According to GGA-PBEsol, Zr6NbN8 [Fm-3m, no. 225] has a bulk modulus of 245 GPa. According to r²SCAN+rVV10, baddeleyite TiO2 has a bulk modulus of 201 GPa. When it is measured, the bulk modulus is 290 GPa (powder, high-pressure X-ray diffraction). According to r²SCAN+rVV10, CsCl-type YCu has a bulk modulus of 78 GPa. In experiments on YCu (Pm-3m), the bulk modulus is 70.5 GPa (single crystal, from single-crystal elastic constants). At the r²SCAN+rVV10 level, InAlSe3 [R3m] shows a bulk modulus of 37 GPa. At the r²SCAN level, LaRh3O6 [Cmcm, no. 63] shows a bulk modulus of 141 GPa. According to r²SCAN+rVV10, Be5ZnAs2Se3 [C222_1, no. 20] has a bulk modulus of 81 GPa. At the r²SCAN level, Sc2NiAl [Fm-3m, no. 225] shows a bulk modulus of 95 GPa. At the r²SCAN level, ScWMoB6 [R3m, no. 160] shows a bulk modulus of 272 GPa.